Computed values

Within the RPA on the volume (on r2SCAN's orbitals), hexagonal AgRb3O (P63/mmc, hexagonal) is found to have a RPA equilibrium volume of 35.33 Å^3/atom.
Ca3MoO6 (R-3) was studied in the RPA on the volume (on r2SCAN's orbitals), where its RPA equilibrium volume equals 13.84 Å^3/atom.
Within the RPA on the volume (on r2SCAN's orbitals), FeB-type ThSi is found to have a RPA equilibrium volume of 24.19 Å^3/atom. When it is measured, the volume is 24.08 Å³/atom (diffraction).
monoclinic Cs2TeI4Cl2 (C2/m, monoclinic) was studied in the RPA on the volume (on r2SCAN's orbitals), where its RPA equilibrium volume equals 40.41 Å^3/atom.
Cs5InTe4 (I222) was studied in the RPA on the volume (on r2SCAN's orbitals), where its RPA equilibrium volume equals 54.49 Å^3/atom.
Within the RPA on the volume (on r2SCAN's orbitals), rhombohedral Ru7Si8 (R3, rhombohedral) is found to have a RPA equilibrium volume of 13.50 Å^3/atom.
Within the RPA on the volume (on r2SCAN's orbitals), orthorhombic Ir5Os2Ru3Re2 (Amm2, orthorhombic) is found to have a RPA equilibrium volume of 14.09 Å^3/atom.
Within the RPA on the volume (on r2SCAN's orbitals), rhombohedral TcMoC2 (R-3m, rhombohedral) is found to have a RPA equilibrium volume of 10.08 Å^3/atom.
Li3WO4(OH) (P-1) was studied in the RPA on the volume (on r2SCAN's orbitals), where its RPA equilibrium volume equals 9.30 Å^3/atom.
Within the RPA on the volume (on r2SCAN's orbitals), orthorhombic HfLi2TeO6 (Pnn2, orthorhombic) is found to have a RPA equilibrium volume of 11.19 Å^3/atom.
Si3O4N2H2 (I-42d) was studied in the RPA on the volume (on r2SCAN's orbitals), where its RPA equilibrium volume equals 12.03 Å^3/atom.
D1a Ni4W was studied in the RPA on the volume (on r2SCAN's orbitals), where its RPA equilibrium volume equals 11.62 Å^3/atom. In experiments on it, the volume is 11.67 Å³/atom (diffraction).
tetragonal Ru3Si (P4/mmm, tetragonal) was studied in the RPA on the volume (on r2SCAN's orbitals), where its RPA equilibrium volume equals 13.14 Å^3/atom.
SrTh2H6 (P-3m1) was studied in the RPA on the volume (on r2SCAN's orbitals), where its RPA equilibrium volume equals 14.11 Å^3/atom.
cubic ThNiBa2O6 (Fm-3m, cubic) was studied in the RPA on the volume (on r2SCAN's orbitals), where its RPA equilibrium volume equals 14.51 Å^3/atom.
orthorhombic Co2MnO6H (Pmn21, orthorhombic) was studied in the RPA on the volume (on r2SCAN's orbitals), where its RPA equilibrium volume equals 8.20 Å^3/atom.